| crystal | space group | case | experiment | functional | result |
|---|---|---|---|---|---|
| BaPbTi2O6 | P4/mmm | - | - | HSE03 | calculated smallest direct gap 2.960 eV |
| HfZr3Ti2N6 | Amm2 | -1.5% biaxial strain in the (001) plane | - | r2SCAN | volume 11 Å³ per atom |
| 1T-HfSe2 | P-3m1 | +2% biaxial strain in the (0001) plane | - | LDA | lowest optical phonon at the zone centre (negative if imaginary) 96.18 cm⁻¹ |
| omeiite (OsAs2) | Pnnm | - | volume 16.66 Å³/atom (298 K, diffraction) | PBE | volume 17 Å³ per atom |
| CuPt-type Ga2SbAs | - | - | - | PBEsol | volume 26 Å³ per atom |
| MgPbGe2N4 | Cm | - | - | HSE06@PBE | calculated smallest direct gap 2.436 eV |
| GaTe (gallium telluride) | - | isolated sheet, biaxial in-plane strain ε = +1.2% | - | LDA | calculated smallest direct gap 1.788 eV |
| Ba2LaNbO6 | C2/m | +2% biaxial strain in the (001) plane | - | PBEsol | mean electron mass 0.79 electron masses |